Q: What does LAK give for potassium tetrabromoplatinate(II) in P4/mmm (biaxially strained by -1% in the (001) plane)?
A: The volume is 33.1 Å³ per atom.

Q: What does DFT (PBE) give for Be2C in Fm-3m?
A: The volume is 6.8 Å³ per atom.
Measurements on Be2C (Fm-3m) find a volume of 6.77 Å³/atom (diffraction).

Q: What does DFT (PBE) give for HfTiCN in P4/mmm?
A: The volume is 11.1 Å³ per atom.

Q: What does PET-OMAD-S (machine-learned potential) give for MgZnTe2 in P-4m2 (biaxially strained by +0.5% in the (001) plane)?
A: The volume is 30.7 Å³ per atom.

Task: estimate the DFT (PBEsol) result for L10 NiCu.
Answer: volume 10.8 Å³ per atom

Task: estimate the DFT (r2SCAN) result for CsCl-type TaMo (SL with (m, n) = (1, 1)).
Answer: volume 16.6 Å³ per atom

Task: estimate the DFT (PBEsol) result for LaPdPb2 in P4/mmm.
Answer: volume 25.1 Å³ per atom

Task: estimate the PET-OMat-S (machine-learned potential) result for AgCu2Sb in P-6m2.
Answer: volume 18.2 Å³ per atom

Task: estimate the vdW-DF2 result for thallium gallium diselenide in I4/mcm.
Answer: volume 30.4 Å³ per atom
Measurements on it find a volume of 26.01 Å³/atom (diffraction).

Q: What does RPBE give for NbTiMo in I4mm?
A: The volume is 17.2 Å³ per atom.

Task: estimate the PET-OMAD-S (machine-learned potential) result for KNa3Cl4 in Pm-3m.
Answer: volume 24.6 Å³ per atom

Q: What does DFT (LDA) give for TiRu in R-3m?
A: The volume is 13.8 Å³ per atom.
Experimentally, TiRu (Pm-3m) has a volume of 14.42 Å³/atom (diffraction).

Task: estimate the DFT (PBEsol) result for AuPd2CuSn2 in P-3m1.
Answer: volume 16.8 Å³ per atom

Q: What does PET-OMat-S (machine-learned potential) give for BeCuS2 in P-4m2?
A: The volume is 16.0 Å³ per atom.

Q: What does PET-OMat-S (machine-learned potential) give for 3C-silicon carbide in F-43m (external pressure of 3 GPa)?
A: The volume is 10.3 Å³ per atom.
In experiments on SiC (F-43m) at ambient pressure, the volume is 10.35 Å³/atom (diffraction).

Q: What does r2SCAN+D4 give for zinc silicon nitride in R3m (biaxially strained by +1.5% in the (0001) plane)?
A: The volume is 10.6 Å³ per atom.

Q: What does PBE+D3 give for cubic boron arsenide (external pressure of 10 GPa)?
A: The volume is 12.9 Å³ per atom.
In experiments on BAs (F-43m) at ambient pressure, the volume is 13.63 Å³/atom (diffraction).

Q: What does DFT (PBE) give for rock-salt barium sulfide?
A: The volume is 33.2 Å³ per atom.
When it is measured, the volume is 32.58 Å³/atom (diffraction).

Q: What does SevenNet-0 (machine-learned potential) give for delta′-niobium nitride (biaxially strained by -1% in the (0001) plane)?
A: The volume is 10.9 Å³ per atom.
Experiment gives unstrained NbN (P63/mmc) a volume of 10.55 Å³/atom (diffraction).

Task: estimate the PET-OMAD-S (machine-learned potential) result for GeSi3 in P3m1.
Answer: volume 20.6 Å³ per atom

Q: What does GFN1-xTB (tight binding) give for body-centered cubic niobium (external pressure of 4 GPa)?
A: The volume is 18.4 Å³ per atom.
Experiment gives Nb (Im-3m) at ambient pressure a volume of 18.56 Å³/atom (diffraction).

Q: What does DFT (PBE) give for potassium fluoride in Fm-3m?
A: The volume is 19.9 Å³ per atom.
When it is measured, the volume is 19.11 Å³/atom (diffraction).

Task: estimate the DFT (PBE) result for zinc-blende aluminum arsenide in F-43m.
Answer: volume 23.6 Å³ per atom
Measurements on it find a volume of 22.67 Å³/atom (diffraction).

Task: estimate the PET-OMAD-S (machine-learned potential) result for TiAgAl2 in P4/mmm.
Answer: volume 15.7 Å³ per atom